## CaMnSn [P4/nmm]
DFT (PBEsol) results
remark: not the ground state
magnetic moment: 1.22 μB per atom

## CdZn3Se4 [P-4m2], +0.75% biaxial strain in the (110) plane
CHGNet 0.3.0 (machine-learned potential) results
volume: 25.2 Å³ per atom

## Ag2RhTi [I4/mmm]
DFT (r2SCAN) results
volume: 15.6 Å³ per atom

## Cr2Mn3Al [P4/mmm]
DFT (PBEsol) results
density of states within about 0.2 eV of the Fermi level: 0.701 states/eV per atom

## AlNi [Pmmn], lattice parameters set to NiSi values
DFT (PBEsol) results
calculated band gap: 0.00 eV
measured: unstrained AlNi (CsCl structure, Pm-3m): band gap 0 eV (metallic, no gap)

## RbH [R3m], on the lattice of CsH
TPSS results
calculated smallest direct gap: 3.383 eV
measured: unstrained RbH (Fm-3m): band gap 4.91 eV (powder, optical transmission)

## AgMgO6Se2 [C2/m], [100] axis strained uniaxially by -1.2%
HSE12 results
volume: 14.7 Å³ per atom

## ordered Mg0.5Zn0.5Se [R-3m]
DFT (r2SCAN) results
formation energy: -0.98 eV per atom

## hexagonal CdS
DFT (PBEsol) results
lowest optical phonon at the zone centre (negative if imaginary): 41.82 cm⁻¹

## CdMn3Te4 [P-43m]
hybrid DFT (HSE06) results
remark: not the ground state
highest zone-centre vibration of the computed cell: 185.6 cm⁻¹
largest spin moment on one atom: 4.693 μB
energy of mixing from CdTe and MnTe in the F-43m structure: -4.489 meV/atom

## AlGa2Mo3Sb3 [Fmm2], -2.4% biaxial (100) strain at constant perpendicular cell length
DFT (r2SCAN) results
mean distance to the nearest neighbour: 2.720 Å
shortest distance from Sb to its first shell of neighbours: 2.710 Å
longest distance from Sb to its first shell of neighbours: 2.863 Å

## Ni2PdPtSi2 [P4mm]
DFT (PBEsol) results
phonon-limited resistivity at 300 K: 11.2 μΩ cm

## cinnabar (HgS) [P3221], +0.8% isotropic strain within the (11-20) plane
HSE06+D3(BJ) results
calculated smallest direct gap: 2.216 eV
energy relative to the unstrained cell: 0.525 meV/atom
mean in-plane stress, positive in tension: 0.473 GPa
measured: unstrained HgS (P3121): band gap 2.0 eV (red form)

## SrCu2Te2 [P-3m1]
DFT (r2SCAN) results
remark: doubtful
electron effective mass: 0.20 electron masses

## ZrSi2-type Ge2Hf, -4.5% isotropic strain within the (010) plane
DFT (r2SCAN) results
density of states within about 0.2 eV of the Fermi level: 0.280 states/eV per atom
energy relative to the unstrained cell: 62.36 meV/atom
mean in-plane stress, positive in tension: -13.46 GPa

## LuVSe4 [I41/a]
SevenNet-l3i5 (machine-learned potential) results
remark: doubtful: the cell is unstable against strain in DFT
elastic constant C11: 91.79 GPa
elastic constant C12: 66.25 GPa
elastic constant C13: 46.39 GPa
elastic constant C33: 59.22 GPa
elastic constant C44: 4.07 GPa

## SnCl3 [C2/m]
r²SCAN+D3(BJ) results
calculated smallest direct gap: 3.102 eV

## LaPt2ScZn [I-4m2], -1.5% isotropic strain within the (001) plane
hybrid DFT (HSE06) results
density of states within about 0.2 eV of the Fermi level: 0.494 states/eV per atom
energy relative to the unstrained cell: 3.716 meV/atom
mean in-plane stress, positive in tension: -2.131 GPa

## AgNiZn2 [P4/mmm]
DFT (r2SCAN) results
remark: without LO-TO splitting
highest zone-center phonon: 220 cm⁻¹

## Ag2Al2S3Se [C2]
DFT (r2SCAN) results
mean distance from Se to its 4 nearest neighbours: 2.529 Å
mean distance from S to its 4 nearest neighbours: 2.411 Å

## C2GaGeV4 [P-6m2]
hybrid DFT (HSE06) results
remark: doubtful: it includes the strain energy of another functional's geometry
formation energy: -0.61 eV per atom

## Sr2BiO2 [I4/mmm]
DFT (r2SCAN) results
remark: without LO-TO splitting
highest zone-center phonon: 393 cm⁻¹

## NbWMo4 [Cmmm]
DFT (r2SCAN) results
lattice constant a: 4.488 Å
lattice constant b: 9.525 Å
lattice constant c: 4.494 Å
density: 11.42 g/cm³
mean distance to the nearest neighbour: 2.740 Å

## CaO4Sc2 [Fd-3m]
HSE06+BSE results
binding energy of the lowest direct exciton: 0.692 eV
energy of the lowest bright exciton: 5.158 eV
refractive index at 589 nm with excitons: 2.033